Simulation summary

1. SrCu2O3 (Cmmm), (100) surface, 3.9 Å film: WC (remark: doubtful: the gap is so narrow that the bands may be crossed or inverted) calculated minimum vertical band gap 0.065 eV
2. wurtzite MgO (P63mc), (11-20) surface, 8.3 Å film: DFT-PBEsol calculated minimum vertical band gap 3.058 eV [experimental value: bulk MgO (Fm-3m): band gap = 8.0 eV (probably optical gap)]
3. gold(I) bromide (P4_2/ncm), freestanding sheet, 4-layer-thick film: PBE+D3 calculated minimum vertical band gap 1.695 eV
4. In2GaAlN4 (Cm), (010) face, film 6.7 angstroms in thickness: DFT-PBE calculated minimum vertical band gap 1.026 eV
5. ZrSiC2 (P6_3mc), (10-10) face, film 5.7 angstroms in thickness: GLLB-SC calculated minimum vertical band gap 1.240 eV
6. Zn2SSe (R3m), (11-20) surface, 3.9 Å film: DFT-PBE calculated minimum vertical band gap 2.610 eV
7. CuBiOTe (P4/nmm), (100) face, film 8.0 angstroms in thickness: PBE+D3 (remark: doubtful: the gap is so narrow that the bands may be crossed or inverted) calculated minimum vertical band gap 0.295 eV
8. Mo2S3Se (P21/m), sheet, 2 layers: rev-vdW-DF2 calculated minimum vertical band gap 1.579 eV
9. NaSnN (P6_3mc), (11-20) face, film 8.3 angstroms in thickness: DFT (LDA) calculated minimum vertical band gap 0.591 eV
10. GaAl2PAs2 (Imm2), (010) face, film 12.0 angstroms in thickness: HSE06@PBE calculated minimum vertical band gap 2.320 eV
11. Sn2S3Se (Pmc2_1): PBEsol+D3(BJ) calculated minimum vertical band gap 0.738 eV
12. hafnium oxysulfide (P2_13), (001) face, film 8.4 angstroms in thickness: PBE0@PBE calculated minimum vertical band gap 4.223 eV
13. monoclinic GaAlO3 (C2/m), (100) surface, 17.7 Å film: PBE+D3 calculated minimum vertical band gap 3.342 eV [experimental value: GaAlO3 (alloy, R-3c): band gap = 6.45 eV (film, XPS energy-loss onset)]
14. boron nitride (P-6m2), freestanding sheet, 3-layer-thick film: SCAN calculated minimum vertical band gap 5.083 eV [experimental value: BN (hexagonal (layered), P63/mmc): smallest direct gap = 6.42 eV (film, 300 K, photocurrent excitation spectroscopy)]
15. wurtzite MgSe (P63mc), (11-20) surface, 4.2 Å film: HSE06@PBE calculated minimum vertical band gap 4.171 eV [experimental value: bulk MgSe (zinc blende, F-43m): band gap = 4.05 eV (300 K)]
16. Ga2AlAs3 (P3m1): hybrid DFT (HSE06) calculated minimum vertical band gap 1.612 eV
17. Li4NF (I4_1/a), (001) face, film 4.9 angstroms in thickness: DFT-PBEsol calculated minimum vertical band gap 0.831 eV
18. hieratite (potassium hexafluorosilicate), (110) face, film 11.5 angstroms in thickness: PBE+D3(BJ) calculated minimum vertical band gap 6.891 eV [experimental value: bulk K2SiF6 (Fm-3m): optical gap = 9.6 eV (powder, 7.3 K, exciton peak in synchrotron VUV luminescence excitation spectrum)]
19. fluorite calcium fluoride, (111) face, film 12.6 angstroms in thickness: r²SCAN+D4 calculated minimum vertical band gap 7.838 eV [experimental value: bulk CaF2 (Fm-3m): smallest direct gap = 12.1 eV (far-UV reflectance)]
20. cesium iodide (Fm-3m): hybrid DFT (HSE06) calculated minimum vertical band gap 5.024 eV [experimental value: CsI (Pm-3m): band gap = 6.2 eV]
21. cesium dichloroiodide (R-3m), (11-20) face, film 12.0 angstroms in thickness: DFT (LDA) calculated minimum vertical band gap 2.293 eV
22. magnesium sulfide (P6_3mc), (10-10) face, film 10.4 angstroms in thickness: RPBE calculated minimum vertical band gap 2.806 eV
23. Al2B3As5 (R3m), (11-20) face, film 7.2 angstroms in thickness: PBE+D3(BJ) calculated minimum vertical band gap 0.905 eV
24. aluminum chloride (C2/m), freestanding sheet, 2-layer-thick film: PBE0@PBE calculated minimum vertical band gap 7.695 eV